## WNb3O8 (tungsten niobium oxide) [Pmmm]
DFT (PBE) results
density: 6.918 g/cm³
mean distance to the nearest neighbour: 2.019 Å
lattice constant a: 2.858 Å
lattice constant b: 7.029 Å
lattice constant c: 7.056 Å
mean distance from Nb to its 6 nearest neighbours: 2.063 Å

## SnGe3O8 [Pmmm]
r2SCAN meta-GGA results
remark: doubtful: it includes the strain energy of another functional's geometry
formation energy: -1.82 eV per atom

## w-boron nitride [P6_3mc]
r2SCAN meta-GGA results
theoretical band gap: 5.75 eV
observed: BN (h-BN, P63/mmc): band gap 5.97 eV (approximate)

## ZnTe [F-43m]
DFT (PBE) results
lattice constant a: 6.180 Å
density: 5.430 g/cm³
mean distance to the nearest neighbour: 2.676 Å
shortest distance between two atoms: 2.676 Å
observed: a = 6.102 Å (sphalerite, 298 K), density 5.54 g/cm³ (zinc blende)

## hafnium titanate (HfTiO4) [I-4m2], (100) surface plane, 3.9 Å film
HSE06 hybrid DFT results
theoretical band gap: 5.46 eV
observed: HfTiO4 (orthorhombic, Pbcn): optical gap 3.42 eV (film, as deposited, indirect allowed transition, XPS Hf:Ti 0.48:0.52, optical absorption)

## NiCu5 [C2/m]
DFT (PBEsol) results
formation energy: 0.01 eV per atom

## lutetium tantalate (LuTaO4) [P2/c], (001) surface plane, 5.2 Å film
DFT (PBE) results
ionization energy: 6.73 eV

## Au-Zn compound AuZn [R-3m]
DFT (PBEsol) results
volume: 15.6 Å³ per atom
observed: AuZn (Pm-3m): volume 16.23 Å³/atom (diffraction)